Simulation summary

PET-MAD-S 1.6 (machine-learned potential) gives tetragonal Nb1 O6 Sr2 Ti1 (P4/mmm) (+0.5% biaxial strain in the (001) plane) an energy relative to the unstrained structure of 0.745 meV atom⁻¹ and a half-trace of the in-plane stress tensor (compression negative) of 1.875 GPa.

DFT-PBE predicts that tetragonal Bi2 Mn1 Y1 (I4/mmm) (+4.5% biaxial strain in the (100) plane) has a lattice parameter c of 22.14 Å, a ρ of 8.509 g/cc, an average nearest-neighbor distance of 3.065 Å, a minimum first-shell coordination distance d_min of Mn of 2.909 Å, a distance from Mn to its farthest first-shell neighbor of 3.731 Å and an out-of-plane strain normal to (100) of -3.808 %.

MEAM (force field) predicts that orthorhombic Co5 Fe3 (Pmm2) (-0.8% biaxial strain in the (010) plane) has an energy relative to the unstrained structure of 1.700 meV atom⁻¹ and a half-trace of the in-plane stress tensor (compression negative) of -2.823 GPa.

DFT-PBE gives rhombohedral Cd1 Pb6 Se2 Te5 (R3m) a hole effective mass (harmonic mean over directions) of 0.800 m_e.

rev-vdW-DF2 predicts that trigonal Cu1 Ge1 Sb2 Te5 (P3m1) has an average volume per atom of 28.2 Å^3/atom.

GLLB-SC gives orthorhombic O2 Si1 (Ama2) (-1% biaxial strain in the (100) plane) an effective mass of electrons of 0.59 m_e. In the lab, O2 Si1 (amorphous) shows an electron mass of 0.5 m_e (film, tunnelling effective mass, thermally grown thin oxide, Fowler-Nordheim tunnelling).

vdW-DF-cx gives trigonal Mg4 Se1 Te3 (P3m1) (+0.75% biaxial strain in the (0001) plane) an energy relative to the unstrained structure of 0.658 meV atom⁻¹ and a half-trace of the in-plane stress tensor (compression negative) of 0.454 GPa.

PET-OMAD-S+D3(BJ) (machine-learned potential) predicts that hexagonal Mo1 S2 Se2 W1 (P-6m2) (-1% biaxial strain in the (0001) plane) has an average volume per atom of 17.3 Å^3/atom.

PW91 gives a two-dimensional crystal of Br2 Mg1 a lowest zone-center optical phonon frequency (negative if imaginary) of 87.03 1/cm.

HSEsol gives a two-dimensional crystal of In2 S3 a calculated direct gap E_g,dir of 2.731 eV.

DFT-r2SCAN gives tetragonal Mn1 Ni3 Pt4 (P4mm) an average DOS within approximately ±0.2 eV of the Fermi level of 0.987 states/eV per atom, a DOS spin polarization near E_F of -57.24 % and a max. atomic spin moment m_s of 3.872 μ_B.

DFT-PBEsol gives argutite (GeO2) an average volume per atom of 9.4 Å^3/atom. Experiment gives it a volume of 9.26 Å³/atom (diffraction).